Simulation summary

When Zr4N5 (space group I4/m) is calculated with DFT-r2SCAN, the DOS within ~0.2 eV of EF is 0.190 states/eV per atom.

When Co2Ga2Se5 (space group P-3m1) is calculated with HSE06+SOC, the total magnetic moment per atom is 0.22 μB/atom.

When V2CrRuN4 (space group P3m1) is calculated with DFT-PBEsol, the volume is 8.5 A^3/atom.

When MoWRu2Ni4Si10 (space group C2) is calculated with MACE-MPA-0 (machine-learned potential) (remark: without LO-TO splitting), the top zone-centre optical mode is 350 cm-1.

We ran r2SCAN+D3(BJ) on LaSiTe3 (space group P-31m) and found that its volume is 36.5 A^3/atom.

We ran r2SCAN+rVV10 on Mo3Se2Te4 (space group P-6m2) and found that its theoretical band-gap energy is 0.41 eV.

When NbCoSe2 (space group P-4m2) (+2.4% biaxial strain in the (001) plane) is calculated with vdW-DF-cx, the volume is 20.9 A^3/atom.

When RbAlS2 (space group P42/m) is calculated with DFT-r2SCAN, the electron effective mass m* is 0.46 mₑ.

When NaNbTe2 (space group P-6m2) is calculated with vdW-DF-cx, the volume is 25.7 A^3/atom.

When YRu (space group Pm-3m) (-2.25% [111] uniaxial strain) is calculated with PBEsol+DMFT, the maximum long-time d-shell magnetic moment in the paramagnetic phase is 0.108 Bohr magnetons, the instantaneous d-shell moment (maximum over sites) is 1.436 Bohr magnetons and the quasiparticle mass enhancement factor m*/mb is 1.122.

We ran DFT-r2SCAN on V7Cr (space group I4/mmm) and found that its DOS within ~0.2 eV of EF is 1.533 states/eV per atom.

When wurtzite manganese monotelluride ((10-10) in-plane biaxial strain of +2%, no out-of-plane cell relaxation) is calculated with DFT (LDA) (remark: not the ground state), the theoretical band-gap energy is 0.00 eV. Experimentally, MnTe (P63mc) has a band gap of 2.4 eV (film, UV-Vis absorption).

We ran DFT-PBEsol on Y5N3O3 (space group Pmm2) (remark: doubtful) and found that its hole effective mass mh* harmonically averaged over directions is 1.324 mₑ.

When Zr4N4BrClI2 (space group Fmm2) is calculated with HSE06+D3, the theoretical band-gap energy is 2.30 eV.

When Cd3Sn3Se4Te2 (space group C2/m) is calculated with DFT-r2SCAN, the ρ is 6.532 g/cc, the nearest-neighbor distance averaged over all atoms is 2.922 Å, the a is 13.23 Å, the lattice parameter b is 6.030 Å, the length of lattice vector c is 8.440 Å and the lattice angle β of the conventional cell is 107.3 °.

When Ni8CuAu3 (space group P-6m2) (3 GPa) is calculated with GAM, the DOS within ~0.4 eV of EF is 1.494 states/eV per atom, the spin polarisation near the Fermi level is -71.75 % and the largest local magnetic moment (spin contribution) is 0.612 Bohr magnetons.